Calculated properties

monoclinic HfMoV2S8 (P2/m, no. 10); MACE-MPA-0 (machine-learned potential); shear modulus (Hill average): 48.06 GPa; Young's modulus (Hill average): 117.3 GPa; Poisson's ratio (Hill average): 0.220; longitudinal speed of sound in a polycrystal: 5.236 km/s; transverse speed of sound in a polycrystal: 3.136 km/s; elastic Debye temperature: 394.8 K
rhombohedral ZnZrH6 (R-3m, no. 166), at a pressure of 10 GPa; GGA-PBEsol; volume: 6.1 Å³ per atom
cubic ordered Cd0.75Hg0.25Te (P-43m, no. 215); DFT-LDA; volume: 33.2 Å³ per atom
stishovite (SiO2) (P42/mnm), +3% uniaxial strain along [110]; non-SCC DFTB (tight binding); energy relative to the unstrained cell: 12.12 meV/atom; uniaxial stress, positive in tension: 16.64 GPa
ZrNb3Si2Ge2 (Pmm2), +1.6% biaxial strain in the (001) plane; GGA-PBEsol; lattice constant a: 3.663 Å; lattice constant b: 7.808 Å; lattice constant c: 4.689 Å; density: 7.075 g/cm³; mean distance to the nearest neighbour: 2.665 Å; shortest distance from Nb to its first shell of neighbours: 2.644 Å
Be2TaScSn2 (P-3m1), at 4 GPa; AM05; volume: 16.2 Å³ per atom
monoclinic ordered Ta1.5Nb1.5CN2 (Pm, no. 6), -0.5% (010) biaxial strain; GGA-PBE; density of states within about 0.4 eV of the Fermi level: 0.242 states/eV per atom; energy relative to the unstrained cell: 1.221 meV/atom; mean in-plane stress, positive in tension: -3.166 GPa
BiSBr, sheet; GGA-PBEsol; computed smallest direct gap: 1.808 eV
Fe4IrPb7 (Cm); GGA-PBE; magnetic moment: 0.00 μB per atom
monoclinic TiInN2 (C2/m, no. 12), under uniaxial strain of +0.5% in the [010] direction; GGA-PBE; longest distance from In to its first shell of neighbours: 2.390 Å; mean transverse strain: -0.148 %
tetragonal PbZnZr2O6 (P4/mmm, no. 123); GGA-PBEsol (remark: without LO-TO splitting); highest zone-center phonon: 841 cm⁻¹
1T-SnSe2 (P-3m1), +5.4% shear strain between [1-100] and [0001]; r²SCAN+D3(BJ); hole mass (harmonic mean over directions): 0.979 m_e; energy relative to the unstrained cell: 1.866 meV/atom; shear stress: 0.383 GPa
orthorhombic ZrSiO4 (zirconium silicate) (Cmmm, no. 65); GGA-PBEsol; volume: 10.3 Å³ per atom; vs experimental value: ZrSiO4 (I41/amd): volume 10.94 Å³/atom (diffraction)
In2SeS (P-6m2); PBE+D3(BJ); hole mass (harmonic mean over directions): 0.177 m_e; shear modulus (Hill average): 15.08 GPa; Young's modulus (Hill average): 38.46 GPa; elastic constant C11: 68.00 GPa; elastic constant C12: 22.95 GPa
tetragonal Hf2TiSiO8 (I-4m2, no. 119); HSE; computed smallest direct gap: 5.595 eV
trigonal CuInS2 (copper indium sulfide) (P3m1, no. 156); GGA-PBE; lowest optical phonon at the zone centre (negative if imaginary): 45.03 cm⁻¹
trigonal ordered GeS1.5Se0.5 (P3m1, no. 156), at the lattice parameters of Ti2S3Se; rev-vdW-DF2; density of states within about 0.2 eV of the Fermi level: 0.184 states/eV per atom
tetragonal BaMgAsCl (P4/nmm, no. 129); RPBE; formation energy: -1.41 eV per atom
SnMoO5 (P21/m), +1.6% biaxial strain in the (001) plane, other dimensions held; rev-vdW-DF2 (remark: doubtful); hole mass (harmonic mean over directions): 3.223 m_e
rhombohedral Pd14Ni6Bi7 (R-3, no. 148); GGA-PBE; magnetic moment: 0.00 μB per atom
CdZnTe2 (P-4m2), +0.8% uniaxial strain along [001]; PBEsol+D3(BJ); volume: 29.7 Å³ per atom
TaWMoS6, sheet, -1.2% biaxial strain in its plane; r²SCAN (remark: without LO-TO splitting); highest zone-center phonon: 431 cm⁻¹
trigonal ordered HfW0.5Mo1.5N3 (P3m1, no. 156), under uniaxial strain of -1.6% in the [0001] direction; GGA-PBEsol; density of states within about 0.4 eV of the Fermi level: 0.390 states/eV per atom; energy relative to the unstrained cell: 5.296 meV/atom; uniaxial stress, positive in tension: -10.13 GPa
NbWSe4 (P-6m2), -2.4% biaxial strain in the (0001) plane; PBE+D3(BJ); volume: 19.7 Å³ per atom